Computed values

| Crystal | Space group | Case | lab value | Method | Remark | Result |
|---|---|---|---|---|---|---|
| rhombohedral AgAsSe$_2$ | #166 | - | - | PBEsol+D3(BJ) | - | D(E) averaged from about 0.2 eV below to about 0.2 eV above E$_F$ 0.180 states/eV per atom; average Fermi velocity 5.551 10⁵ m/s |
| tetragonal PbFe$_2$SrO$_6$ | #123 | - | - | LDA | - | total magnetic moment per atom 0.6 μB per atom |
| CoNi3B2 | C2 | -3.6% biaxial strain in the (100) plane, other dimensions held | - | PBE | - | D(E) averaged from about 0.4 eV below to about 0.4 eV above E$_F$ 0.753 states/eV per atom; highest spin magnetic moment among all atomic sites 0.000 μB; half-trace of the in-plane stress tensor (compression negative) -26.18 GPa |
| trigonal VGe$_2$Sb | #156 | - | - | rev-vdW-DF2 | - | ΔE$_f$ 0.3 eV/atom |
| Sn3Si | P3m1 | -1.5% uniaxial strain along [0001] | - | PBEsol | - | cell parameter a 4.421 angstrom; lattice parameter c 7.194 angstrom; density 5.238 g/cm3; mean nearest-neighbour distance 2.650 angstrom; shortest bond length from Si to its first coordination sphere 2.589 angstrom; maximum first-shell Si–neighbour separation r$_{max}$ 2.663 angstrom |
| trigonal Ga$_6$PAs$_3$Sb$_2$ | #156 | - | - | MACE-MPA-0 (machine-learned potential) | - | ΔE$_f$ 0.0 eV/atom |
| rock-salt ZrN | Fm-3m | - | volume 11.99 Å³/atom (diffraction) | PBE | - | V/N 12 Å^3/atom |
| moly disulfide | - | 2D slab | - | HSE06@PBE | - | E$_{vac}$ − E$_{CBM}$ 3.7 eV |
| CoO | R3m | -1% biaxial strain in the (0001) plane | - | rigid-ion Morse (force field) | doubtful | E$_{strained}$ − E$_{unstrained}$ 1.652 meV per atom; half-trace of the in-plane stress tensor (compression negative) -2.238 GPa |
| monoclinic TiZr$_2$HfSi$_4$ | #6 | under biaxial strain of +2.4% in the (100) plane | - | PBEsol | - | D(E) averaged from about 0.2 eV below to about 0.2 eV above E$_F$ 0.272 states/eV per atom; E$_{strained}$ − E$_{unstrained}$ 17.51 meV per atom; half-trace of the in-plane stress tensor (compression negative) 7.040 GPa |
| β-chromium orthophosphate | #63 | - | ordered moment 2.55 μB (for Cr, 5 K, powder neutron diffraction) | HSEsol | not the ground state | highest spin magnetic moment among all atomic sites 2.894 μB |
| TiAsCl | P3m1 | +1% biaxial strain in the (0001) plane, other dimensions held | - | PBE+D3(BJ) | - | E$_{strained}$ − E$_{unstrained}$ 1.257 meV per atom; half-trace of the in-plane stress tensor (compression negative) 1.236 GPa |
| Fe2Ir3PdNi2 | Pmm2 | - | - | WC | not the ground state | D(E) averaged from about 0.2 eV below to about 0.2 eV above E$_F$ 1.057 states/eV per atom; spin polarization P close to the Fermi level -5.16 %; highest spin magnetic moment among all atomic sites 2.918 μB |
| cubic SnAuMgAg | #216 | - | - | PBEsol | - | density 9.848 g/cm3; mean nearest-neighbour distance 2.905 angstrom; cell parameter a 6.710 angstrom; avg. NN distance at the Ag site (8 neighbors) 2.905 angstrom |
| phenacite-type trigermanium tetranitride | - | under biaxial strain of -1.2% in the (0001) plane | - | HSE06@PBE | - | theoretical energy gap 3.8 eV |
| CsScCl4 | R-3m | - | - | PBEsol | - | ΔE$_f$ -2.0 eV/atom |
| β-GaSe | P63/mmc | - | smallest direct gap 1.97 eV (powder, diffuse reflectance) | r2SCAN+D4 | - | theoretical lowest direct bandgap 1.507 eV |
| cubic SnTiSr$_2$O$_6$ | #225 | -2.4% strain applied along the [110] axis | - | PBE | - | theoretical energy gap 3.1 eV |
| hexagonal W$_2$CO | #187 | - | - | PBEsol | - | V/N 11 Å^3/atom |
| tetragonal WHfC$_2$ | #123 | - | - | PW91 | - | D(E) averaged from about 0.2 eV below to about 0.2 eV above E$_F$ 0.351 states/eV per atom; average Fermi velocity 7.713 10⁵ m/s |
| In4TeSeS2 | - | freestanding sheet, uniaxial strain of +1% in the sheet plane, transverse to the shortest primitive vector | - | PBE | - | directionally averaged hole effective mass (harmonic mean) 0.283 m_0; E$_{strained}$ − E$_{unstrained}$ 0.297 meV per atom; uniaxial membrane stress (negative in compression) 0.452 N/m |
| tetragonal scandium orthoniobate | #115 | pressurized to 20 GPa | ScNbO4 (monoclinic wolframite-type, P2/c) at ambient pressure: band gap 4.8 eV (powder, UV-vis diffuse reflectance) | PBE | - | theoretical energy gap 1.9 eV |
| orthorhombic Ni$_2$Pt$_4$Ge$_3$ | #38 | - | - | PBEsol | - | V/N 14 Å^3/atom |
| cubic dipotassium hexachlorotungstate | #225 | pressurized to 1 GPa | - | PBE+D3(BJ)-ATM | - | theoretical energy gap 0.0 eV |
| monoclinic VLi$_2$O$_3$ | #9 | non-spin-polarized | - | PBE | - | cell parameter a 5.147 angstrom; b lattice parameter 8.540 angstrom; lattice parameter c 4.986 angstrom; density 3.692 g/cm3; mean nearest-neighbour distance 1.947 angstrom |
| PdPtSe2 | P-3m1 | - | - | PBE | - | ΔE$_f$ -0.2 eV/atom |
| orthorhombic In$_4$NiSr | #63 | - | - | PBE | - | cell parameter a 4.549 angstrom; b lattice parameter 17.26 angstrom; lattice parameter c 7.398 angstrom |
| tetragonal PdPt$_2$Fe$_9$ | #123 | - | - | BLYP | - | total magnetic moment per atom 2.1 μB per atom |
| orthorhombic Sc$_4$YN$_5$ | #71 | under biaxial strain of +0.8% in the (001) plane | - | PBEsol | - | V/N 12 Å^3/atom |
| tetragonal MnIr | #123 | under biaxial strain of -1.2% in the (001) plane | - | LDA | - | D(E) averaged from about 0.4 eV below to about 0.4 eV above E$_F$ 1.044 states/eV per atom; highest spin magnetic moment among all atomic sites 1.255 μB; E$_{strained}$ − E$_{unstrained}$ 6.490 meV per atom; half-trace of the in-plane stress tensor (compression negative) -6.932 GPa |
| β-dizinc pyrophosphate | - | - | Zn2P2O7 (C2/c): volume 11.02 Å³/atom (350 K, diffraction) | CHGNet 0.3.0 (machine-learned potential) | - | V/N 11 Å^3/atom |
| trigonal Be$_2$MgAs$_2$ | #164 | - | - | LDA | - | lowest ω$_{opt}$(Γ) (< 0 if imaginary) 98.68 cm⁻¹; ε$_∞$ (isotropic average) 10.65; long-wavelength refractive index n$_∞$ averaged over polarisation directions 3.264; signed birefringence (n$_ε$ − n$_ω$) 0.049 |